Simulation summary

Task: estimate the DFT-LDA result for Mg3ZnSe4 (I-42m).
Answer: me* 0.16 mₑ

Q: What does r²SCAN+D3(BJ) give for ordered GaP0.5Sb0.5 (No. 8)?
A: The theoretical smallest valence-to-conduction band gap at the same k-point is 0.762 eV.

Q: What does GGA-PBEsol give for the (110) CaAuZn3 surface (No. 63) (20.5 Å thick film)?
A: The theoretical VBM–CBM gap is 0.00 eV.

Task: estimate the GGA-PBEsol result for neutral As on the Hg site (site 3 of 4) in CdHg4As2I4 (No. 4) (44-atom supercell, elemental reference states).
Answer: formation enthalpy 1.48 eV

Task: estimate the GGA-PBEsol result for a slab cut parallel to the (110) plane of MgCu5 (t_film ≈ 10 Å, surface ∥ parent {311}_cubic, outermost Cu → Au).
Answer: average DOS within approximately ±0.2 eV of the Fermi level 0.282 states/eV per atom

Task: estimate the r²SCAN result for Ag substituting for Ni in Ni2B (I4/mcm) (1 in 16).
Answer: unit-cell parameter a 4.978 Å, unit cell dimension c 4.270 Å, average distance from the impurity site to the 15 nearest atoms 2.532 Å and relative change in volume per atom 3.441 %

Task: estimate the r²SCAN+D3(BJ)+SOC result for MgZr4Cu (No. 123).
Answer: ΔHf -0.06 eV atom⁻¹

Q: What does r²SCAN give for the (110) CsPdBr3 surface (No. 15) (19.0 Å thick film)?
A: The valence band maximum below the vacuum level is 5.33 eV.

Q: What does GGA-PBEsol give for Cs2NaLaBr5Cl (No. 107)?
A: The average ε∞ is 3.054, the static refractive index n(0) averaged over directions is 1.748 and the birefringence n∥ − n⊥ relative to the optic axis is -0.013.

Task: estimate the HSE result for a neutral P vacancy (site 1 of 3) in Ga6P5Sb (Cm) (36-atom cell).
Answer: theoretical largest spacing between adjacent energy levels near the Fermi level 0.722 eV and theoretical gap between the highest occupied and lowest unoccupied levels 0.000 eV

Task: estimate the r²SCAN result for the (11-20) BaMg2Ag2Ga2 surface (No. 166) (11.3 Å thick film).
Answer: theoretical VBM–CBM gap 0.00 eV

Q: What does PET-MAD-S 1.6 (machine-learned potential) give for AgSeF5 (Cc) (remark: doubtful: it relaxed to a cell whose proportions differ from the given one's by over 8%)?
A: The Hill shear modulus is 8.71 GPa, the isotropic Young's modulus in the Voigt–Reuss–Hill (VRH) scheme is 23.46 GPa and the νH is 0.346.

Q: What does r²SCAN give for the (10-10) Hf2GaN surface (No. 194) (8.3 Å thick film)?
A: The theoretical VBM–CBM gap is 0.00 eV.

Task: estimate the r²SCAN result for the (110) AgBSe2 surface (No. 122) (6.0 Å thick film).
Answer: theoretical smallest valence-to-conduction band gap at the same k-point 1.963 eV

Q: What does GGA-PBEsol give for the (100) LaRu2SiAs surface (No. 107) (10.5 Å thick film)?
A: The γ_surf is 1.96 J/m2.

Q: What does PET-OMat-S (machine-learned potential) give for Hf6FeSn2 (No. 189)?
A: The V/N is 20.8 Å3/atom.

Task: estimate the GGA-PBEsol result for Mn at the Ag position (next to 3 Ag and 5 Te) in Ag2Te2Se (No. 2) (1 out of 12) (remark: doubtful: the moment doesn't fit the electron count, so bands are partly filled on this k-mesh).
Answer: total magnetic moment per cell 4.221 μ_B and max. atomic spin moment ms 3.960 μ_B

Q: What does r²SCAN give for titanium(II) oxide (No. 225)?
A: The average DOS within approximately ±0.4 eV of the Fermi level is 0.659 states/eV per atom.

Q: What does HSE give for a neutral Si vacancy in Co9B2Si4 (I-42m) (30-atom cell)?
A: The average DOS within approximately ±0.4 eV of the Fermi level is 0.175 states/eV per atom, the spin polarization P close to the Fermi level is 20.52 %, the total magnetic moment per cell is 19.99 μ_B and the max. atomic spin moment ms is 1.759 μ_B.

Task: estimate the HSE result for the (111) potassium hexafluoronickelate surface (No. 225) (14.0 Å thick film).
Answer: theoretical smallest valence-to-conduction band gap at the same k-point 4.744 eV

Task: estimate the GGA-PBEsol result for In2GaTe3 (No. 139).
Answer: ΔHf -0.26 eV atom⁻¹

Task: estimate the GGA-PBEsol result for the (100) surface of SnSe3 (P21/m) (11.1 Å film).
Answer: γ_surf 0.19 J/m2

Task: estimate the DFT-LDA result for the (100) surface of Hf2Si (I4/mcm) (9.8 Å film).
Answer: average DOS within approximately ±0.2 eV of the Fermi level 0.688 states/eV per atom

Q: What does HSE give for Ca2BiSb (No. 160)?
A: The average DOS within approximately ±0.4 eV of the Fermi level is 0.083 states/eV per atom.

Task: estimate the PET-OMAD-S (machine-learned potential) result for ZrTiSi (P4/nmm).
Answer: lowest zone-centre optic mode frequency (negative when imaginary) 135.2 cm-1

Q: What does HSE12s give for a slab cut parallel to the (100) plane of Y4Al2O (~11 Å thick, indexed on the ordered crystal's axes) (remark: doubtful: this k-mesh is coarse for a metal)?
A: The workfunction is 3.03 eV.

Q: What does r²SCAN give for the (11-20) FrK2H3 surface (No. 164) (6.2 Å thick film)?
A: The valence band maximum below the vacuum level is 3.33 eV.

Q: What does DFT-LDA give for the (110) CaZnIn4 surface (No. 63) (4.3 Å thick film) (remark: doubtful: it includes the strain energy of another functional's geometry)?
A: The γ_surf is 0.82 J/m2.

Task: estimate the PBEsol+D3(BJ) result for the (100) BaH2TeO2F4 surface (No. 31) (12.3 Å thick film).
Answer: valence band maximum below the vacuum level 6.91 eV

Task: estimate the GGA-PBEsol result for Pt2Sn3 (No. 167).
Answer: V/N 22.6 Å3/atom
In experiments on Pt2Sn3 (P63/mmc), the volume is 21.08 Å³/atom (diffraction).

Task: estimate the r²SCAN result for the (100) BaCuSn3 surface (No. 107) (7.3 Å thick film) (remark: doubtful: it includes the strain energy of another functional's geometry).
Answer: γ_surf 0.51 J/m2

Task: estimate the HSE result for Sr2Pt4NiGe3 (No. 115).
Answer: average DOS within approximately ±0.4 eV of the Fermi level 0.494 states/eV per atom